Computed values

MnAu2 (I4/mmm) by r²SCAN => volume 16.8 A^3/atom
YAl3N4 (P-43m), at 4 GPa by r²SCAN => volume 11.9 A^3/atom
Cs2LiBiCl6 (P4/mmm) by PBEsol => volume 30.8 A^3/atom
HgZnSSe (R3m), +1% biaxial strain in the (0001) plane by LDA => volume 23.4 A^3/atom
Ba2TiTaO6 (P4/mmm), +2% biaxial strain in the (100) plane by PET-OMat-S (machine-learned potential) => volume 14.1 A^3/atom
HgZnSTe (P3m1), -0.75% biaxial strain in the (0001) plane by revPBE => volume 29.3 A^3/atom
titanium orthosilicate (P-3m1), at 8 GPa by PBE => volume 19.3 A^3/atom
ordered Sc0.5Ga0.5N (P4/mmm), +0.5% biaxial strain in the (100) plane by PBEsol => volume 10.6 A^3/atom
ordered Ga0.5Al0.5P (P3m1), -0.75% uniaxial strain along [11-20] by PET-OMat-S (machine-learned potential) => volume 20.8 A^3/atom
sinoite (disilicon dinitride oxide), -1.2% biaxial strain in the (001) plane by PBEsol => volume 11.7 A^3/atom; vs measured: unstrained Si2N2O (Cmc21): volume 11.81 Å³/atom (diffraction)
Cu3TaAs2I2 (Cmm2) by PBE => volume 26.3 A^3/atom
HgZnSeTe (R3m), -1% biaxial strain in the (10-10) plane by Stillinger-Weber (force field) => volume 27.9 A^3/atom
Ti7NiSi8 (Pm) by PET-OMat-S (machine-learned potential) => volume 14.6 A^3/atom
rock-salt CaO (Fm-3m) by r²SCAN => volume 13.9 A^3/atom; vs measured: volume 13.94 Å³/atom (298 K, diffraction)
KLaZr2O6 (P4/mmm), at 2.5 GPa by PET-OMAD-S (machine-learned potential) => volume 13.9 A^3/atom
ordered AlSe0.75S0.25 (Pm) by PBE+D3(BJ) => volume 23.8 A^3/atom